Computed values

- hexagonal CoWGe [#189]: DFT (PBE) V/N 13.6 Å3/atom
- rhombohedral NbSeTe [#160]: DFT-LDA formation energy per atom -0.66 eV atom⁻¹
- trigonal platinum diantimonide [#164]: r²SCAN+D3(BJ) mean density of states in a window of roughly ±0.4 eV centred on EF 0.454 states/eV per atom
- CaNb2O6 [P42/mnm], -3.6% biaxial strain in the (001) plane, other dimensions held: PW91 hole effective mass mh* harmonically averaged over directions 2.190 m_e
- tetragonal GeSi7 [#115]: DFT-LDA min. optical phonon freq. at Γ (imag. as negative) 98.17 cm^-1
- 2H-tungsten disulfide [#194]: rev-vdW-DF2 Voigt–Reuss–Hill shear modulus 43.56 GPa, VRH Young's modulus 105.1 GPa, c11 243.9 GPa, c12 53.67 GPa, c13 10.76 GPa; vs observed: WS2 (P63/mmc): Young's modulus = 302.4 GPa (monolayer)
- trigonal Hf2As2S [#164]: DFT (PBE) (remark: doubtful: the gap is so narrow that the bands may be inverted) hole effective mass mh* harmonically averaged over directions 0.263 m_e
- orthorhombic Zn3MgO4 [#38], -1.2% uniaxial strain along [010]: DFT (PBEsol) E_strain 0.657 meV/atom, uniaxial stress (tension positive) -1.383 GPa
- monoclinic TiHf2GeO8 [#10], on the lattice of Hf2SnGeO8: DFT (PBEsol) average nearest-neighbor distance ⟨dNN⟩ 1.987 Å, ⟨dNN⟩ (Ti site, 6-fold coordination) 2.005 Å
- tetragonal Hf2InKO6 [#123]: DFT (r2SCAN) volumetric mass density 7.531 g/cm3, average nearest-neighbor distance ⟨dNN⟩ 2.177 Å, lattice parameter a 4.068 Å, lattice constant c 8.087 Å, ⟨dNN⟩ (In site, 12-fold coordination) 2.727 Å
- tetragonal Ru2LaKO6 [#123]: DFT (PBEsol) V/N 11.9 Å3/atom
- orthorhombic NiPd3Co4 [#38], -3% biaxial strain in the (001) plane, other dimensions held: DFT (PBEsol) (remark: doubtful) E_strain 38.18 meV/atom
- tetragonal PbMg2AsBr3 [#123], on the lattice of Mg2PbPBr3: DFT (PBE) calculated energy band gap 0.00 eV
- tetragonal Hf2SrBaO6 [#123]: DFT (PBE) calculated lowest direct band-gap energy E_dir 3.690 eV
- double perovskite cesium sodium lanthanum chloride: rVV10 calculated lowest direct band-gap energy E_dir 4.979 eV
- tetragonal scandium niobate [#115]: DFT-LDA (remark: doubtful) average nearest-neighbor distance ⟨dNN⟩ 1.999 Å, ⟨dNN⟩ (Sc site, 4-fold coordination) 2.034 Å
- tetragonal Co5Zr2BeC2 [#127]: DFT (PBE) formation energy per atom -0.19 eV atom⁻¹
- α-quartz silica, +2% uniaxial strain along [0001], other dimensions held: SevenNet-l3i5 (machine-learned potential) E_strain 1.433 meV/atom, uniaxial stress (tension positive) 1.701 GPa
- trigonal Sn3GeSe8 [#164]: rev-vdW-DF2 V/N 25.4 Å3/atom
- orthorhombic Ge3Si3N8 [#44], +2% biaxial strain in the (001) plane: PBE0@PBE calculated energy band gap 3.98 eV
- cubic InIr [#221], +2% biaxial strain in the (001) plane: DFT (PBE) volumetric mass density 14.69 g/cm3, average nearest-neighbor distance ⟨dNN⟩ 2.827 Å, d_min(Ir–first shell) 2.827 Å, distance from Ir to its farthest first-shell neighbor 2.827 Å, strain component in the direction normal to (001) -3.373 %
- monoclinic GaMnCa2F9 [#4]: DFT (r2SCAN) maximum site-projected spin moment 4.620 Bohr magnetons
- ZrMoN2 [P-3m1], +2% uniaxial strain along [1-100], other dimensions held: DFT (r2SCAN) calculated energy band gap 0.00 eV
- orthorhombic SnHfS4 [#31], at 20 GPa: DFT (PBE) CBM effective mass 0.45 m_e
- hexagonal gallium nitride, +2% biaxial strain in the (0001) plane: GFN1-xTB (tight binding) E_strain 6.690 meV/atom, mean biaxial stress (tension positive) 3.980 GPa
- ferroelectric orthorhombic zirconium dioxide, +2.4% uniaxial strain along [001]: rigid-ion Morse (force field) V/N 11.6 Å3/atom; vs observed: unstrained ZrO2 (Pca21): volume = 11.28 Å³/atom (diffraction)
- orthorhombic Zn2Cd2Se3Te [#25], +2.4% shear strain between [001] and [010]: Stillinger-Weber (force field) E_strain 1.646 meV/atom, shear stress 0.823 GPa
- tetragonal lithium hydroxide [#129], +1% biaxial strain in the (001) plane: PBE+D3(BJ) CBM effective mass 0.67 m_e
- zinc-blende SnC [F-43m]: DFT (PBEsol) V/N 15.9 Å3/atom
- hexagonal Ca3BPO3 [#194]: optB86b-vdW (remark: doubtful: it includes the strain energy of another functional's geometry) formation energy per atom -2.56 eV atom⁻¹
- W2S3Se, atomically thin sheet, +4% biaxial strain in its plane: DFT-LDA CBM effective mass 0.25 m_e
- zinc-blende CdTe [F-43m], +1.5% biaxial strain in the (001) plane: DFT (PBEsol) V/N 34.6 Å3/atom; vs observed: unstrained CdTe (F-43m): volume = 34.01 Å³/atom (diffraction)